When the neutral Si vacancy in Zr2MoSi2 [#127] (30-atom cell) is calculated with HSE06, the near-Fermi-level density of states (DOS, window half-width ≈ 0.4 eV) is 0.347 states/eV per atom. We ran PBEsol on γ-TiAl [P4/mmm] and found that its near-Fermi-level density of states (DOS, window half-width ≈ 0.4 eV) is 0.906 states/eV per atom. When a neutral Ti-on-Al antisite (next to 10 Al and 2 Ti) in TiAl7 [#225] (32-atom cell) is calculated with TASK, the near-Fermi-level density of states (DOS, window half-width ≈ 0.4 eV) is 0.483 states/eV per atom. When Heusler NbCo2Al [Fm-3m] is calculated with HSEsol, the near-Fermi-level density of states (DOS, window half-width ≈ 0.4 eV) is 0.214 states/eV per atom, the spin polarization near EF is 46.98 % and the maximum spin magnetic moment on a single atom is 1.363 μB. Experiment gives it an ordered moment of 0.67 μB (for Co). When Nb2Co12P7 [#174] is calculated with r²SCAN, the near-Fermi-level density of states (DOS, window half-width ≈ 0.4 eV) is 0.478 states/eV per atom, the spin polarization near EF is -3.50 % and the maximum spin magnetic moment on a single atom is 1.203 μB. When Ge replacing Ti in cubic Ti2C (1 in 32) is calculated with r²SCAN, the near-Fermi-level density of states (DOS, window half-width ≈ 0.4 eV) is 0.514 states/eV per atom. We ran r²SCAN on Co replacing Fe (14-fold site) in Fe3GaAl2 [#123] (1 in 12) (remark: doubtful) and found that its near-Fermi-level density of states (DOS, window half-width ≈ 0.4 eV) is 0.779 states/eV per atom, its net μ_spin per cell is 10.28 μB and its maximum spin magnetic moment on a single atom is 2.131 μB. We ran PBEsol on N replacing C (site 4 of 4) in Ta7VC8 [#2] (1 in 16) and found that its near-Fermi-level density of states (DOS, window half-width ≈ 0.4 eV) is 0.336 states/eV per atom.